## orthorhombic MgY₂Ni (#65)
r2SCAN+rVV10 results
atomic volume: 23.3 Å³/atom

## triclinic Pd₄AuAl (#2)
DFT (PBEsol) results
atomic volume: 14.8 Å³/atom

## Sr2CaInO (P4/mmm)
MS-PBEl results
remark: doubtful
mean density of states in a window of roughly ±0.2 eV centred on EF: 0.463 states/eV per atom

## rhombohedral Bi₂N (#166)
rVV10 results
elastic modulus C33: 78.13 GPa
elastic modulus C44: 10.04 GPa
VRH Poisson's ratio: 0.369
vL (polycrystal): 2.811 km s⁻¹
transverse wave speed cT in a polycrystalline solid: 1.280 km s⁻¹
elastic-constant Debye temperature TD: 151.5 K

## monoclinic Sn₂GeS₃ (#8)
DFT (r2SCAN) results
remark: doubtful: it relaxed to a cell whose proportions differ from the given one's by over 8%
atomic volume: 24.2 Å³/atom

## rhombohedral NiCrF₆ (#148)
SevenNet-0 (machine-learned potential) results
remark: not the ground state
lowest zone-center optical phonon frequency (negative if imaginary): 64.40 cm^-1

## half-Heusler NbRuSb (#216)
GLLB-SC results
calculated lowest direct bandgap: 1.903 eV

## monoclinic OsHBr₆ (#12), under 8 GPa pressure
r2SCAN+SOC results
largest atomic spin magnetic moment: 1.471 μ_B
largest absolute orbital contribution to an atom's magnetic moment: 0.039 μ_B

## Bi4SOSe2Cl4 (Cm)
rVV10 results
remark: without LO-TO splitting
maximum zone-center phonon frequency (no LO-TO splitting): 396 cm^-1

## α-Sn (Fd-3m)
PET-OMAD-S (machine-learned potential) results
atomic volume: 34.8 Å³/atom
experiment: volume = 34.19 Å³/atom (diffraction)

## SrAg2GaGe (Imm2)
r2SCAN+rVV10 results
mean density of states in a window of roughly ±0.2 eV centred on EF: 0.356 states/eV per atom

## NbPdGe (P-6m2)
DFT (PBEsol) results
mean density of states in a window of roughly ±0.2 eV centred on EF: 0.706 states/eV per atom
direction-averaged Drude plasma frequency: 4.267 eV
ħω_p,ab: 4.114 eV
c-axis Drude plasma frequency: 4.557 eV
mean ρ0 × λ over crystal directions: 11.16 10⁻¹⁶ Ω m²
bulk resistivity × MFP, basal plane: 12.25 10⁻¹⁶ Ω m²

## hexagonal ZrCuSn (#187)
SevenNet-0 (machine-learned potential) results
atomic volume: 19.5 Å³/atom

## tetragonal Cu₂ZnCl₄ (#111)
AM05 results
elastic modulus C13: 22.62 GPa
elastic modulus C33: 32.89 GPa
elastic modulus C44: 17.34 GPa
VRH Poisson's ratio: 0.321
vL (polycrystal): 3.296 km s⁻¹
transverse wave speed cT in a polycrystalline solid: 1.692 km s⁻¹

## hexagonal KBeP (#187)
vdW-DF2 results
lowest zone-center optical phonon frequency (negative if imaginary): 124.0 cm^-1

## Ti2Se3 (R-3c), -0.5% biaxial strain in the (0001) plane
DFT (r2SCAN) results
mean density of states in a window of roughly ±0.2 eV centred on EF: 0.634 states/eV per atom
strain-induced change in total energy: 0.487 meV per atom
average in-plane stress (σxx + σyy)/2 (tensile > 0): -0.534 GPa